Computed values

compound, space group, system, theory, remark, result, observed
GeO8Si2Sn, "Pm, no. 6", -, LDA, -, hole effective mass (harmonic mean over directions) 1.410 m0, -
InNbO6Sr2, "P4/mmm, no. 123", -, PBEsol, -, ΔHf -2.6 eV/atom, -
CoK4Sb2, "C222_1, no. 20", -, PBE, -, max. atomic spin moment ms 2.050 μ_B, -
CaMgO2, "R-3m, no. 166", (11-20) in-plane biaxial strain of -1%, CHGNet 0.3.0 (machine-learned potential), -, atomic volume 12 Å³/atom, -
corundum-type diindium trioxide, "R-3c, no. 167", -, HSE06@PBE, -, calculated minimum vertical band gap 2.695 eV, "In2O3 (Ia-3): band gap = 2.95 eV (ceramic, diffuse reflectance)"
Ba5BiCo2O10, "Cm, no. 8", -, PBE+U, -, "cell length a 7.916 Å; cell length b 7.917 Å; lattice parameter c 10.50 Å; ∠(a, c) of the conventional cell 112.1 degrees", -
S3SeSn2, "Imm2, no. 44", (001) in-plane biaxial strain of +0.75%, PET-OMat-S (machine-learned potential), -, "strain energy per atom 0.534 meV atom⁻¹; average in-plane normal stress (+ tensile, − compressive) 0.446 GPa", -
SiSn, "P6_3mc, no. 186", -, PBE, -, relative total energy (Cm phase taken as zero) -173.5 meV atom⁻¹, -
dibismuth tritelluride, -, "2D form, strained +1% along both in-plane axes", PBE, -, strain energy per atom 1.359 meV atom⁻¹; avg. in-plane σ2D (tension > 0) 0.640 N/m, -
CdZnF4, -, sheet, PBE+SOC, -, ionization potential (IP) 8.7 eV, -
ClKO3, "Pnma, no. 62", -, PBEsol, -, atomic volume 17 Å³/atom, "volume = 17.35 Å³/atom (296 K, diffraction)"
MgS2Sn, "P4/mmm, no. 123", -, PBE, -, ΔHf -0.8 eV/atom, -
Se2Te3Zn5, "I-4m2, no. 119", -, PBE, -, frequency of the lowest Γ-point optical mode (negative values denote imaginary frequencies) 40.85 1/cm, -
MoS2Se6W3, -, "2D form, strained -1.5% along both in-plane axes", PBE, -, average distance from each atom to its closest neighbor 2.472 Å; vertical height h between the lowest and highest atoms 3.444 Å; minimum first-shell coordination distance d_min of Se 2.531 Å; longest center-to-vertex distance in the Se coordination polyhedron 2.549 Å, -
InN6Sc5, "C2/m, no. 12", (001) in-plane biaxial strain of -1.6%, PBE, -, atomic volume 12 Å³/atom, -
CoHfIr2Si4, "Pm, no. 6", (001) in-plane biaxial strain of -1.5%, PBE, -, calculated band-gap energy 0.0 eV, -
Cl5Li2Na3, "C2/m, no. 12", -, PBE, -, frequency of the lowest Γ-point optical mode (negative values denote imaginary frequencies) -55.22 1/cm, -
NbO5Ta, "Cm, no. 8", -, rSCAN, -, hole effective mass (harmonic mean over directions) 2.151 m0, -
NiPt2Si4Zr, "Pm, no. 6", -2.4% [001] uniaxial strain, PBEsol, -, longest center-to-vertex distance in the Zr coordination polyhedron 3.011 Å; mean lateral strain ε_lat 1.077 %, -
Cl3CuNa2, "P-3m1, no. 164", -, PET-OMAD-S (machine-learned potential), -, frequency of the lowest Γ-point optical mode (negative values denote imaginary frequencies) -25.59 1/cm, -
As5Ga2In3, "I-4m2, no. 119", -, optB88-vdW, -, atomic volume 28 Å³/atom, -
Al2CoRh, "P4/mmm, no. 123", -, PBE, without LO-TO splitting, highest optical phonon frequency at Γ 410 1/cm, -
Al2B4N5P, "Cm, no. 8", at a pressure of 1.5 GPa, r2SCAN+rVV10, -, mean density of states in a window of roughly ±0.4 eV centred on EF 0.081 states/eV per atom, -
scandium orthoaluminate, "R3, no. 146", -, SevenNet-0 (machine-learned potential), -, C44 65.59 GPa; ν_VRH 0.271; polycrystalline longitudinal sound velocity 8.719 km/s; transverse elastic wave velocity in the polycrystal 4.884 km/s; Debye characteristic temperature from elastic data 736.3 K, "ScAlO3 (Pnma): longitudinal speed of sound = 9.25 km/s (polycrystal, bulk density 4.15 g/cm3); ScAlO3 (perovskite, Pnma): transverse speed of sound = 5.72 km/s (isotropic aggregate)"
GePb2Sn, "P3m1, no. 156", at a pressure of 2 GPa, r²SCAN, -, atomic volume 33 Å³/atom, -
tantalum(IV) carbide, "P3m1, no. 156", -, LDA, -, mean density of states in a window of roughly ±0.2 eV centred on EF 0.698 states/eV per atom, -
GeSSe2TeZn3, -, 2D form, PBE+rVV10L, -, electron affinity χ 3.7 eV, -
O8Si3Ti, "R3m, no. 160", -4.5% [1-100] uniaxial strain, PBEsol, -, atomic volume 18 Å³/atom, -
GeO8Si3, "C2, no. 5", (001) in-plane biaxial strain of -1.2%, r²SCAN, -, atomic volume 14 Å³/atom, -
HfSe4Sn, "Imma, no. 74", -, MACE-MPA-0 (machine-learned potential), -, atomic volume 28 Å³/atom, -
MoN2W, "Pmm2, no. 25", -1.5% [001] uniaxial strain, PBE, -, mean density of states in a window of roughly ±0.2 eV centred on EF 0.527 states/eV per atom; mean Fermi velocity ⟨vF⟩ 5.411 10⁵ m/s; strain energy per atom 3.891 meV atom⁻¹; σ_uniaxial (tensile > 0) -8.030 GPa, -
orthorhombic silicon(IV) selenide, -, (001) in-plane biaxial strain of -1.5%, PBEsol+D3, doubtful: it relaxed to a cell whose proportions differ from the given one's by over 8%, electron effective mass 0.45 m0, -